First-principles data

PBE+D3(BJ) predicts that SnGeSi2O8 in P1, triclinic has a V/N of 14.8 Å³/atom.
MACE-MPA-0+D3(BJ) (machine-learned potential) predicts that hexagonal perovskite rubidium nickel trichloride has a V/N of 24.9 Å³/atom. As measured, it has a volume of 24.74 Å³/atom (diffraction).
DFT-LDA gives Zn3Cd2S3Se2 in R3m, rhombohedral a V/N of 21.8 Å³/atom.
PET-OMat-S (machine-learned potential) gives titanium vanadium silicide (TiVSi4) in Pm, monoclinic a V/N of 13.7 Å³/atom.
DFT (PBE) predicts that YPd2Sb2 in P4/nmm has a V/N of 22.5 Å³/atom.
PET-MAD-S 1.6 (machine-learned potential) gives beta-gallia in C2/m, monoclinic a V/N of 10.5 Å³/atom. When Ga2O3 (C2/m) is measured, the volume is 10.44 Å³/atom (273 K, diffraction).
vdW-DF-cx gives GaIn3P3As in Pm, monoclinic a V/N of 25.5 Å³/atom.
MACE-MPA-0 (machine-learned potential) predicts that TiSi2-type titanium digermanide has a V/N of 16.0 Å³/atom. Measurements on it find a volume of 15.97 Å³/atom (diffraction).
DFT (PBEsol) predicts that intermetallic Nb3Au in Pm-3n, cubic has a V/N of 17.3 Å³/atom. In experiments on it, the volume is 17.73 Å³/atom (diffraction).
DFT (PBE) predicts that intermetallic NiAl2 in P21/m, monoclinic has a V/N of 13.7 Å³/atom.
DFT (PBE) predicts that ZnSiAsSb in R3m, rhombohedral has a V/N of 26.0 Å³/atom.
PET-OMAD-S (machine-learned potential) gives zinc-blende tin monocarbide a V/N of 15.9 Å³/atom.
SevenNet-0 (machine-learned potential) predicts that Cu2GaAlO4 in Pnnm has a V/N of 10.8 Å³/atom.
PET-MAD-S 1.6 (machine-learned potential) predicts that HfTiO4 in I41/a has a V/N of 10.6 Å³/atom.
PET-OMAD-S (machine-learned potential) predicts that Al2Ga2As3Sb in Pmm2, orthorhombic has a V/N of 24.2 Å³/atom.
DFT (PBEsol) predicts that AgCuS (copper silver sulfide) in Pnma, orthorhombic has a V/N of 17.0 Å³/atom. In experiments on AgCuS (Pmc21), the volume is 17.63 Å³/atom (120 K, diffraction).